With DFT-PBEsol, we obtain for beta-MnO$_{2}$ in P4$_{2}$/mnm ((001) plane strained biaxially by -0.75%) a magnetization M of 0.00 μB/atom.

With DFT-PBEsol, we obtain for CdHgZn$_{4}$O$_{6}$ in P3m1 a mean atomic volume of 13.3 Å^3/atom.

With DFT (LDA), we obtain for trigonal VWHfTe6 in P3m1 a D(E) averaged from about 0.2 eV below to about 0.2 eV above E$_{F}$ of 0.537 states/eV per atom, a DOS spin polarization near E$_{F}$ of 21.21 % and a maximum local spin moment of 1.008 μB.

With DFT-PBEsol, we obtain for LaAlF$_{6}$ in Fm$\bar{3}$m (-2% strain applied along the [110] axis) an elastic strain energy of 1.011 meV/atom and a uniaxial tensile stress (negative in compression) of -0.894 GPa.

As measured, BaSi2 (P-3m1) has a volume of 25.20 Å³/atom (diffraction). With PET-OMAD-S (machine-learned potential), we obtain for BaSi$_{2}$ in P4$_{3}$32 a mean atomic volume of 24.8 Å^3/atom.

Calculations on Sr$_{2}$CoZnO$_{2}$S$_{2}$ in P3m1 with LDA+U yield a mean atomic volume of 17.7 Å^3/atom.

Calculations on BaGe$_{3}$O$_{4}$ in P$\bar{6}$2c (constrained to the BaSn$_{3}$O$_{4}$ lattice) with DFT-r2SCAN yield a directionally averaged hole effective mass (harmonic mean) of 1.096 m_0, a Hill shear modulus of 15.52 GPa, an E$_{Hill}$ of 35.10 GPa, an elastic constant C$_{11}$ of 18.53 GPa and an elastic constant C$_{12}$ of 10.30 GPa.

With DFT-r2SCAN, we obtain for CuNi$_{2}$AuIn$_{2}$ in Cmmm (+1.5% strain applied along the [001] axis) a longest Au bond length in the first coordination shell of 3.572 angstrom and a mean transverse strain ε$_{trans}$ of -0.335 %.